C7H7BBr2O4 (P-1): calculated and measured properties

Volume. Calculations give 11.89 Å³/atom with r²SCAN+rVV10. In the lab it is 12.70 Å³/atom (293 K, diffraction).